zinc blende BP ((001) in-plane biaxial strain of -1.5%) was studied in PBE0, where its calculated energy gap equals 2.6 eV. Experimentally, unstrained BP (F-43m) has a band gap of 2.0 eV (298 K). Within PBE, In$_{4}$N$_{3}$P (space group P$\bar{4}$3m) is found to have a calculated energy gap of 0.0 eV. Within AM05, KLiSe (space group P4/nmm) (+1.5% biaxial strain in the (110) plane, other dimensions held) is found to have a calculated energy gap of 2.5 eV. Within PBEsol, C$_{2}$GeSi (space group P$\bar{4}$m2) (+1% uniaxial deformation along [001]) is found to have a calculated energy gap of 1.3 eV. wurtzite BeO was studied in PBE+D3(BJ), where its calculated energy gap equals 7.7 eV. When it is measured, the band gap is 10.6 eV. Within GW (G₀W₀@PBE), rock salt CaTe (space group Fm$\bar{3}$m) (under 1 GPa) is found to have a calculated energy gap of 2.7 eV. In experiments on CaTe (Fm-3m) at ambient pressure, the optical gap is 4.1 eV. Within PBE0@PBE, InNaO$_{2}$ (space group R$\bar{3}$m) (under uniaxial strain of +1% in the [0001] direction, other dimensions fixed) is found to have a calculated energy gap of 4.1 eV. Experiment gives unstrained InNaO2 (rhombohedral delafossite, R-3m) a band gap of 3.9 eV (powder, diffuse reflectance spectroscopy). Within HSE06@PBE, cubic Rb$_{2}$Se ((001) in-plane biaxial strain of -2.25%) is found to have a calculated energy gap of 2.7 eV. Within revPBE+D3(BJ), 3C-SiC (space group F-43m) (+2% uniaxial strain along [110]) is found to have a calculated energy gap of 1.1 eV. Experiment gives unstrained SiC (3C, F-43m) a band gap of 2.36 eV (approximate). I$_{2}$KLi (space group P4/mmm) was studied in PBEsol, where its calculated energy gap equals 3.4 eV. Within r2SCAN, N$_{2}$TaV (space group Imm2) is found to have a calculated energy gap of 0.0 eV. Within PBE0@PBE, OP$_{2}$Si$_{2}$ (space group Cmc2$_{1}$) is found to have a calculated energy gap of 2.7 eV. Within HSE06, In$_{2}$N$_{3}$Sc (space group P$\bar{3}$m1) is found to have a calculated energy gap of 2.3 eV. Within GW (G₀W₀@PBEsol), half-Heusler GePtTi is found to have a calculated energy gap of 1.3 eV. ZnO (space group F-43m) (-4.5% uniaxial strain along [111]) was studied in PBEsol, where its calculated energy gap equals 0.6 eV. Experiment gives unstrained ZnO (zinc blende, F-43m) a band gap of 3.27 eV. wurtzite BN ([11$\bar{2}$0]–[0001] shear strain: +2.25%) was studied in HSE06, where its calculated energy gap equals 6.5 eV. Experiment gives unstrained BN (adamantine) a band gap of 6.5 eV (300 K).